Simulation summary

| formula | symmetry | case | method | remark | volume [Å³ per atom] | lab value |
|---|---|---|---|---|---|---|
| trigonal Ni₂AuSn₂ | P3m1 | at 3 GPa | DFT (PBEsol) | - | 16.3 | - |
| tetragonal Y₈Si₅C | I4̄ | +2.4% biaxial strain in the (001) plane | r2SCAN+SOC | - | 24.2 | - |
| tetragonal InSn | P4/mmm | +2% uniaxial strain along [100] | hybrid DFT (HSE06) | doubtful: the k-mesh, or the interpolation on it, may be too coarse | 27.5 | - |
| cubic Ti₆PdPt | Pm3̄ | - | OFR2 | - | 15.7 | - |
| rhombohedral Zn₃GaAlS₆ | R3m | - | HISS | - | 19.2 | - |
| tetragonal Na₂HgSe₂ | I4/mmm | -1.6% biaxial strain in the (001) plane | DFT (r2SCAN) | - | 28.6 | - |
| B3 silver(I) bromide | - | - | hybrid DFT (HSE06) | - | 31.2 | AgBr (Fm-3m): volume 24.04 Å³/atom (diffraction) |
| tetragonal TaVCu₆Zn₄ | I4/mmm | at 5 GPa | DFT (r2SCAN) | - | 12.4 | - |
| tetragonal CuPd₂ | I4/mmm | - | PET-OMAD-S (machine-learned potential) | - | 13.5 | - |
| orthorhombic Ca₂RhNiZn | Imm2 | - | HISS | - | 19.8 | - |
| monoclinic In₄As₃P | Cm | - | hybrid DFT (HSE06) | - | 27.8 | - |
| YInSi2O7 | C2 | - | DFT (r2SCAN) | - | 12.5 | - |